DFT results

SbTe2 in P-3m1 | r2SCAN+rVV10 | heat of formation: -0.04 eV/atom
G-type Nd2Si2O7(102) surface in P21/c | DFT-r2SCAN | surface energy σ: 1.09 J/m^2
monoclinic Mg3VO4 in P2/c | Boltzmann equation in r2SCAN+U | average frequency-normalised phonon broadening at room temperature at the r2SCAN+U level: 0.7 %
tetragonal Ba3RuOH6 in P4/mbm | DFT-r2SCAN | density ρ: 5.60 g/cm3 | energy relative to competing phases: 396 meV atom⁻¹ | E_coh per atom: 3.31 eV/atom | total DOS at the Fermi energy: 0.19 per eV per atom
rhombohedral ZnNi3O2(SeO3)2 in R-3m, temperature: 300 | r2SCAN+U | Γ_4ph/Γ_total of heat-carrying phonons at room temperature (r2SCAN+U, BTE): 4.2 % | Λ50 (r2SCAN+U phonon BTE, 300 K): 47.4 nm
tetragonal TaOF2 in P4/mmm | r2SCAN+rVV10 | net magnetic moment μ: 0.00 μ_B/atom
orthorhombic Mg2SiO4 in Pnma, temperature: 300 | Boltzmann equation in PET-MAD, on a structure that the potential relaxed and DFT didn't | relative weight of the Wigner coherence term in κ_lat at room temperature (BTE with an ML interatomic potential): 5.00 % | four-phonon scattering rate normalized to the total rate for heat-carrying phonons at room temperature (BTE with MLP force constants): 3.7 % | thermal-conductivity-weighted median phonon mean free path at room temperature from the BTE with a machine-learning interatomic potential: 26.4 nm | aa component of the lattice thermal conductivity tensor at room temperature (phonon Boltzmann equation, ML interatomic potential): 5.32 W/m·K | lattice thermal conductivity κb at room temperature from BTE calculations with an ML potential: 11.52 W/m·K | κL along c at room temperature (MLIP-BTE): 13.44 W/m·K; vs lab value: thermal conductivity 5.573 W/(m K) (forsterite), thermal conductivity 3.3 W/(m K) (forsterite, ceramic)
orthorhombic LuTe3 in Cmcm | r2SCAN+rVV10 | energy relative to competing phases: 30 meV atom⁻¹
LiLa2VO6 in P-1, temperature: 300 | Boltzmann equation in PET-MAD, on a structure that the potential relaxed and DFT didn't | relative weight of the Wigner coherence term in κ_lat at room temperature (BTE with an ML interatomic potential): 13.21 % | four-phonon scattering rate normalized to the total rate for heat-carrying phonons at room temperature (BTE with MLP force constants): 4.3 % | thermal-conductivity-weighted median phonon mean free path at room temperature from the BTE with a machine-learning interatomic potential: 15.2 nm | aa component of the lattice thermal conductivity tensor at room temperature (phonon Boltzmann equation, ML interatomic potential): 4.31 W/m·K | lattice thermal conductivity κb at room temperature from BTE calculations with an ML potential: 4.55 W/m·K | κL along c at room temperature (MLIP-BTE): 1.93 W/m·K
orthorhombic LaZn10Al2 in Fmmm | DFT-r2SCAN | bulk modulus K: 87 GPa
rhombohedral Cu7S3Cl4 in R3 | r2SCAN, from the optical spectrum | plasma frequency of the Drude term: 2.06 eV
monoclinic Bi3S4Cl in P21/m, start: r²SCAN | GW (G₀W₀@r2SCAN) | calculated band gap Eg: 2.27 eV
orthorhombic FeCoB2 in Pmc21 | DFT-r2SCAN | density ρ: 7.27 g/cm3 | energy relative to competing phases: 41 meV atom⁻¹ | total DOS at the Fermi energy: 0.32 per eV per atom
trigonal Al2Ti2SnGeSiO13(11-21) surface in P3 | DFT-r2SCAN (remark: may be polar) | surface energy σ: 1.48 J/m^2
tetragonal BaTl2O(110) surface in P4/nmm | DFT-r2SCAN | surface energy σ: 0.35 J/m^2
Gd2Te2O7 in Fd-3m, (331) surface | DFT-r2SCAN (remark: perhaps lowered by a distortion) | surface energy σ: 0.12 J/m^2
alpha-As4S4 | r2SCAN+rVV10 | volume per atom: 25.0 Å3/atom; vs lab value: volume 25.13 Å³/atom (293 K, diffraction)
trigonal LiMnAlF6 in P321 | r2SCAN+U | bulk modulus K: 79 GPa
K4In3AlP4 in Pm | DFT-r2SCAN | elastic shear modulus: 12 GPa | tensile modulus: 33 GPa
monoclinic Si2Te3(001) surface in C2 | DFT-r2SCAN | ionization potential (semilocal DFT): 5.28 eV | semilocal electron affinity χ = E_vac − EC: 3.82 eV
monoclinic SmS2 in C2/m | DFT-HSE06 (remark: 4f levels left out) | calculated band gap Eg: 2.75 eV
orthorhombic Os2Si3 in Pbcn | DFT-r2SCAN | heat of formation: -0.45 eV/atom; vs lab value: formation enthalpy -49.5 kcal/mol, or -0.429 eV/atom (298 K)
rhombohedral TiSnO3 in R3m | r2SCAN+rVV10 | calculated minimum direct energy gap: 1.97 eV
tetragonal K5MnZrNbO5F6 in P-421m | PBEsol+U | static dielectric constant κ: 38.1